Ti5GeSb2 (I4/mcm), (101) slab, 9.2 Å thin film; DFT-r2SCAN; surface energy: 1.5 J/m2
SrZnO2 (R-3m), (11-20) surface, 7.6 Å film; DFT-HSE06; calculated smallest direct gap: 3.901 eV; vs experiment: SrZnO2 (Pnma): band gap = 3.95 eV (nanostructure, optical absorption edge)
CoMn2 (I41/amd), (001) slab, 15.6 Å thin film; DFT-PBEsol (remark: not the ground state; doubtful); work function: 4.6 eV
MnIrCoGe (F-43m); DFT-HSE06; bulk modulus: 182 GPa
HgMnCu4Ge2Te8 (Amm2); DFT-r2SCAN; net magnetic moment: 0.3 μB/atom
Sn2Pd6Sc (P-62m), (10-10) slab, 12.9 Å thin film; r²SCAN+SOC; density of states within about 0.2 eV of the Fermi level: 0.368 states/eV per atom
V2CrGaO6 (R3), neutral V interstitial, 40-atom cell, from the pure elements; DFT-PBEsol; formation energy: 1.9 eV
Pd5FeSb (P4/mmm), neutral antisite iron on the palladium sublattice (Fe_Pd) (10-fold site), 28-atom supercell; DFT-PBEsol; density of states within about 0.4 eV of the Fermi level: 0.570 states/eV per atom; spin polarisation near the Fermi level: -4.99 %; net spin moment of the cell: 1.668 μB; largest spin moment on one atom: 3.433 μB